Calculated properties

## Sr$_{3}$CaMn$_{3}$TiO$_{12}$ (Pma2)
HSE06 hybrid DFT results
net spin moment: 0.0 Bohr magnetons per atom

## Sr2FeMoO6 (I4/m)
r²SCAN+U results
net spin moment: 0.4 Bohr magnetons per atom
experiment: saturation moment per atom = 0.34 μB (tetragonal double perovskite, ceramic, SQUID magnetometry)

## Sm$_{2}$GeO$_{2}$(BO$_{3}$)$_{2}$ (C2/c)
r2SCAN meta-GGA results
remark: 4f moments left out
net spin moment: 0.0 Bohr magnetons per atom

## Fe$_{6}$Ga$_{2}$C (P4/mmm)
r2SCAN meta-GGA results
net spin moment: 0.6 Bohr magnetons per atom

## Fe$_{10}$O$_{11}$ (P-1)
r²SCAN+U results
net spin moment: 0.0 Bohr magnetons per atom

## Ba$_{7}$In$_{3}$O$_{2}$ (Cmmm)
r2SCAN meta-GGA results
remark: the magnetic order is undecided
net spin moment: 0.0 Bohr magnetons per atom

## alpha-RbN3 (I4/mcm)
HSEsol results
net spin moment: 0.0 Bohr magnetons per atom

## AgCdGaTe3 (Cc)
r²SCAN+rVV10 results
net spin moment: 0.0 Bohr magnetons per atom